DFT results

* wurtzite CdSe in No. 186: DFT (r2SCAN) volume 28.9 Å³/atom; vs observed: volume 28.05 Å³/atom (diffraction)
* CdZnSe2 in R3m: DFT (PBEsol) calculated band gap 0.49 eV; vs observed: CdZnSe2 (alloy, F-43m): band gap 2.1 eV (experimental value quoted from Adachi's 2009 compilation)
* YSc2Ga2N5 in No. 166: DFT (PBE) volume 11.4 Å³/atom
* TiPS3 in No. 12: rev-vdW-DF2 volume 19.0 Å³/atom